MACE-MPA-0 (machine-learned potential) run on hexagonal Lu2O2Se in #194 finished: volume = 16.1 Å³ per atom
DFT (r2SCAN) run on NiAs-type MgSe in #194 finished: volume = 20.5 Å³ per atom
DFT (r2SCAN) run on orthorhombic Y6AsPSb4 in #65 finished: volume = 27.9 Å³ per atom
DFT (PBEsol) run on orthorhombic RbLi2Br2Cl in #44 finished: volume = 25.2 Å³ per atom
PET-OMat-S (machine-learned potential) run on monoclinic Mg4SnTe4Se in #8 finished: volume = 34.9 Å³ per atom
rev-vdW-DF2 run on SrCu2Sn in P63/mmc finished: volume = 23.2 Å³ per atom
rev-vdW-DF2 run on trigonal InGaTe2 in #156 finished: volume = 33.4 Å³ per atom
PET-OMat-S (machine-learned potential) run on monoclinic Co2Pt5Ni3 in #12 finished: volume = 13.4 Å³ per atom
PET-MAD-S 1.6 (machine-learned potential) run on MgPd5Al4 in P4/mmm finished: volume = 14.6 Å³ per atom
HSEsol run on orthorhombic LaPdZn in #62 finished: volume = 21.1 Å³ per atom
DFT (r2SCAN) run on trigonal Ru2RhAl3 in #164 finished: volume = 13.2 Å³ per atom
HSEsol run on RbCaH3 in Pm-3m finished: volume = 18.0 Å³ per atom [expt.: volume = 18.80 Å³/atom (diffraction)]
PET-OMat-S+D3(BJ) (machine-learned potential) run on tetragonal Cu2ZnBr4 in #111 finished: volume = 24.4 Å³ per atom
DFT (r2SCAN) run on rhombohedral V4Mo in #166 finished: volume = 13.7 Å³ per atom
DFT (PBEsol) run on α-Ta finished: volume = 17.7 Å³ per atom [expt.: volume = 18.01 Å³/atom (diffraction)]
DFT (PBEsol) run on orthorhombic La4SSe5 in #71 finished: volume = 30.3 Å³ per atom
optB88-vdW run on tetragonal InGaSe2 in #123 finished: volume = 23.8 Å³ per atom
r2SCAN+D3(BJ) run on orthorhombic Cu2O3 in #43 (remark: doubtful: it relaxed to a cell whose proportions differ from the given one's by over 8%) finished: volume = 9.6 Å³ per atom
PET-OMat-S (machine-learned potential) run on cubic K2MnH6 in #225 finished: volume = 15.4 Å³ per atom
SevenNet-0 (machine-learned potential) run on tetragonal Ga5PAs2Sb2 in #119 finished: volume = 25.3 Å³ per atom
PET-OMAD-S (machine-learned potential) run on orthorhombic Cs8Rb2KNaAs4 in #44 finished: volume = 42.3 Å³ per atom
MACE-MPA-0 (machine-learned potential) run on orthorhombic Cr3Co in #71 finished: volume = 11.4 Å³ per atom
rev-vdW-DF2 run on trigonal MnSeF in #156 finished: volume = 17.5 Å³ per atom
HSE06+D3 run on monoclinic In5GaTeSe5 in #8 finished: volume = 30.4 Å³ per atom